First-principles data

compound & symmetry & case & theory & result & experimental value \\
\hline
triclinic samarium manganese rhodium oxide (Sm2MnRhO6) & P-1 & element: O & harmonic phonons in HSE06 (with PBEsol+U's Born charges) & lowest HSE06 optical phonon frequency at Γ (negative if imaginary) 89 cm^-1; highest Γ-point phonon frequency without LO-TO splitting (HSE06) 693 cm^-1; lowest phonon frequency at cell-doubling wavevectors (HSE06, negative if imaginary) 63 cm^-1; wavenumber of the largest imaginary mode at the HSE06 level (written as negative, 0 if absent) 0 cm^-1; phonon ω_max (HSE06) 714 cm^-1; average vibrational frequency calculated with the HSE06 hybrid functional 341 cm^-1 & - \\
monoclinic CaLaMnSbO6 & Pc & - & r2SCAN meta-GGA & heat of formation -2.64 eV/atom & - \\
HfTi4N & C2/c & (100) surface & DFT (PBEsol) & E_surf 2.19 J/m2 & - \\
triclinic BGGSe & P1 & - & HSE06 hybrid DFT & calculated smallest direct band-gap energy Eg,dir 2.88 eV; calculated band gap with SOC 2.79 eV; density ρ 4.95 g/cm^3; ΔE vs. competing phases 20 meV/atom & BaGa2GeSe6 (alloy, R3): band gap = 2.22 eV; BaGa2GeSe6 (trigonal, R3): band gap = 2.22 eV, density = 5.201 g/cm³ (X-ray density) \\